First-principles data

GeNi₂O₄ (Fd3̄m), spin-polarized, FM | PBEsol | average volume per atom 10 Å³/atom
NiPd₂Si₄Ti (Pm) | LDA | near-Fermi-level density of states (DOS, window half-width ≈ 0.4 eV) 0.447 states/eV per atom
H2SeO3 (P1) | PBEsol+D3(BJ) | average volume per atom 10 Å³/atom
AuCuSnBi (P3m1) | PBEsol | near-Fermi-level density of states (DOS, window half-width ≈ 0.2 eV) 0.439 states/eV per atom
S₂Zr (P6₃/mmc) | GFN1-xTB (tight binding) (remark: doubtful: it relaxed to a cell whose proportions differ from the given one's by over 8%) | computed bandgap 0.0 eV; vs experimental value: S2Zr (1T, P-3m1): band gap 1.7 eV
anatase-type SnO2 (I41/amd) | PET-OMAD-S (machine-learned potential) | compression modulus 151 GPa; vs experimental value: SnO2 (rutile, P42/mnm): bulk modulus 211.73 GPa (298 K, isothermal, Hill average from single-crystal constants, ultrasonic pulse)
As₂MgNa₂Zn (P4̄m2), -1% equibiaxial strain in (001) | PBEsol | strain component in the direction normal to (001) 0.580 %
ordered Si₀.₅Ge₀.₅ (Pmna) | MACE-MPA-0 (machine-learned potential) (remark: without LO-TO splitting) | highest Γ-point phonon frequency 419 cm^-1; vs experimental value: Si0.5Ge0.5 (diamond-type random alloy, Fd-3m): highest zone-centre phonon 490 cm⁻¹ (film, 300 K, Raman scattering)
P₂PbSn (P3m1) | PET-OMAD-S+D3(BJ) (machine-learned potential) (remark: without LO-TO splitting) | highest Γ-point phonon frequency 371 cm^-1
O₆Sr₂TeZn (C2/m), +0.75% equibiaxial strain in (001) | PBEsol (remark: doubtful) | directionally averaged hole effective mass (harmonic mean) 1.786 m_e
Na₃S₄Sb (I4̄3m), under uniaxial strain of -2% in the [111] direction | rev-vdW-DF2 (remark: doubtful: the differences between the cells may be largely numerical noise or rounding) | average volume per atom 23 Å³/atom; vs experimental value: unstrained Na3S4Sb (P-421c): volume 23.39 Å³/atom (diffraction)
wurtzite CSi, under uniaxial strain of +1.2% in the [11̄00] direction | GW (G0W0 from PBE) | computed smallest valence-to-conduction band gap at the same k-point 4.887 eV; vs experimental value: unstrained CSi (3C, F-43m): smallest direct gap 6.0 eV (298 K)